Calculated properties

Crystal & Space group & System & Theory & Remark & Result & experimental value \\
\hline
trigonal Sc$_{2}$Ti$_{5}$Ge$_{2}$N$_{10}$ & #164 & pH: 7 & a Pourbaix diagram (r²SCAN+rVV10, with tabulated energies of ions and oxides) & - & aqueous decomposition free energy ΔG$_{pbx}$ at 1.23 V and pH 7 3.14 eV per atom; atomic fraction lost to dissolution or gas evolution at pH 7 and 1.23 V (excluding O and H) 63 %; volume of O-bearing solid corrosion products normalized to the volume of material consumed (pH 7, 1.23 V) 1.2 & - \\
trigonal LuBiAlTe$_{3}$ & #164 & - & optB88-vdW & - & ρ 6.39 g/cc; energy relative to competing phases 52 meV per atom; DOS at the Fermi level 0.01 per eV per atom & - \\
rhombohedral Cu$_{3}$AuO$_{2}$ & #166 & temperature: 900, bands: hse06, carriers: electrons, doping: 19 & AMSET without the carriers' screening of phonons (r²SCAN's bands fitted to HSE06's, with spin-orbit coupling) & - & relative contribution of polar optical phonons to electron scattering in the pure crystal at 900 K 61 %; electron POP scattering rate at 900 K (undoped crystal) 96.1 per ps; Seebeck coefficient calculated with AMSET at 900 K and an electron concentration of 10¹⁹ cm⁻³ -460 uV/K & - \\
triclinic CuHfZr$_{3}$Ta$_{3}$O$_{16}$ & #1 & - & r²SCAN & - & bulk modulus B$_{0}$ 195 GPa & - \\
monoclinic YRhB$_{2}$O$_{6}$ & #15 & - & r²SCAN & - & shear modulus 116 GPa; Young's modulus 295 GPa & - \\
orthorhombic Mg$_{2}$SnN(010) surface & #57 & - & r²SCAN & perhaps lowered by a distortion & surface energy σ 0.78 J/m² & - \\
tetragonal CeCmO$_{4}$ & #123 & - & r²SCAN & - & shear modulus 68 GPa; Young's modulus 181 GPa & - \\
tetragonal aluminum fluoride & #129 & - & r²SCAN & - & total magnetic moment per atom 0.00 μB per atom & - \\
tetragonal TiV$_{3}$O & #129 & - & r²SCAN & the magnetic order is undecided & maximum atomic magnetic moment μ$_{max}$ 0.62 Bohr magnetons; magnetisation μ$_{0M}$ 0.00 T; absolute DOS spin polarization at E$_{F}$ 0.00 %; ferromagnetic stabilization energy relative to the lowest competing magnetic order -2.3 meV per magnetic atom & - \\
CoMn4N5 & I4/m & (100) surface & r²SCAN & - & surface energy σ 1.22 J/m² & - \\
orthorhombic Cd$_{2}$PI & #33 & temperature: 300 & Boltzmann equation in r²SCAN+rVV10 & - & isotropically averaged lattice contribution to the thermal conductivity at 300 K (vdW-corrected r2SCAN) 0.57 W/(m·K); lowest principal lattice thermal conductivity at 300 K from the phonon Boltzmann equation with r2SCAN force constants 0.49 W/(m·K); κ$_{ph}$ anisotropy ratio (max/min, 300 K, r2SCAN-BTE) 1.30; r2SCAN BTE mode-averaged phonon linewidth normalized by frequency at 300 K 5.80 %; fraction of the phonon thermal conductivity carried by interband tunneling at 300 K (r2SCAN BTE) 24.00 % & - \\
orthorhombic BiAuO$_{2}$ & #62 & - & r²SCAN & - & enthalpy of formation -0.80 eV per atom & - \\
monoclinic Cu$_{3}$TiTa$_{3}$O$_{11}$ & #5 & - & r²SCAN+U & - & ρ 7.65 g/cc; energy relative to competing phases 44 meV per atom & - \\
Ti8CN6 & Fm-3m & - & linear response in r²SCAN & - & λ$_{e}$-ph 0.51 & - \\
trigonal Mn$_{2}$Ru$_{4}$N(01$\bar{1}$2) surface & #164 & - & r²SCAN & - & vacuum work function 4.62 eV & - \\
trigonal W$_{4}$Re$_{3}$CN$_{2}$ & #156 & - & r²SCAN & - & total magnetic moment per atom 0.00 μB per atom & - \\
monoclinic Pb$_{3}$Cu$_{8}$ZnO$_{8}$ & #5 & - & r²SCAN+U & - & shear modulus 18 GPa; Young's modulus 50 GPa & - \\
cubic TiPdPb & #216 & temperature: 600, bands: hse06, carriers: electrons, doping: 19 & phonons at Γ and the response to a field (r²SCAN) & - & static dielectric constant used in AMSET 30.7; ħω_po 27 meV & - \\
monoclinic lanthanum dititanate & #4 & - & r²SCAN & - & ε(0) 61.5 & static permittivity = 58 \\
Ti3NiPd2O & Fd-3m & start: r²SCAN & G₀W₀@r²SCAN & - & G0W0 quasiparticle lifetime of electrons 2 eV above the Fermi level 2.6 fs; electron inelastic mean free path λ at 2 eV in the G0W0 approximation 0.2 nm; G0W0 hole lifetime at 2 eV 3.3 fs; hot-hole inelastic mean free path λ$_{h}$ at 2 eV from one-shot GW 0.3 nm; electron inelastic mean free path λ at 5 eV in the G0W0 approximation 0.3 nm & - \\
tetragonal MgCd$_{2}$As$_{2}$ & #137 & - & r²SCAN+rVV10 & - & ρ 5.36 g/cc; energy relative to competing phases 2 meV per atom; atomization energy per atom 2.48 eV per atom & - \\
hexagonal YZn$_{5}$ & #191 & - & r²SCAN & - & total magnetic moment per atom 0.00 μB per atom & - \\
ZnGa2N2 & R-3m & - & r²SCAN & - & average volume per atom 11.7 Å^3/atom & - \\
LiBa4CeCd4P7 & R3m & - & r²SCAN & - & ρ 5.03 g/cc; energy relative to competing phases 40 meV per atom; atomization energy per atom 3.43 eV per atom & - \\
monoclinic ScMg$_{3}$Al$_{5}$C$_{6}$(010) surface & #8 & - & r²SCAN & - & surface energy σ 2.38 J/m² & - \\
Li4Al8Nb3VN16 & P21 & - & r²SCAN & - & ρ 3.72 g/cc; atomization energy per atom 5.56 eV per atom & - \\
orthorhombic potassium aurate & #47 & temperature: 300 & Boltzmann equation in PET-MAD, on a structure that the potential relaxed and DFT didn't & - & relative coherence contribution to the lattice thermal conductivity at 300 K (BTE, machine-learned potential) 1.61 %; relative contribution of four-phonon processes to the scattering of heat-carrying modes at 300 K, from the Boltzmann transport equation with a machine-learned potential 16.8 %; Λ$_{50}$ at 300 K (phonon BTE, MLIP) 19.1 nm; κ$_{ph}$(300 K) along a from Boltzmann transport with a machine-learned force field 2.28 W/(m·K); κ$_{L}$ along b at 300 K (BTE, MLIP) 2.70 W/(m·K); κ$_{ph}$ ∥ c (300 K, BTE, ML potential) 26.58 W/(m·K) & - \\
trigonal Nb$_{2}$NiSe$_{6}$ & #164 & - & vdW-DF-cx & - & average volume per atom 19.9 Å^3/atom & - \\
orthorhombic Li$_{3}$W$_{2}$O$_{7}$ & #36 & - & r²SCAN+rVV10 & - & ρ 6.82 g/cc; energy relative to competing phases 59 meV per atom; atomization energy per atom 5.81 eV per atom; DOS at the Fermi level 0.26 per eV per atom & - \\
hexagonal iridium trioxide(10$\bar{1}$2) surface & #182 & - & r²SCAN & - & surface energy σ 1.21 J/m² & - \\
tetragonal MgHg$_{2}$CdTe$_{4}$ & #121 & - & r²SCAN+rVV10 & - & shear modulus 13 GPa; Young's modulus 36 GPa & - \\
tetragonal NbRu & #123 & - & r²SCAN & - & calculated E$_{gap}$ 0.00 eV & - \\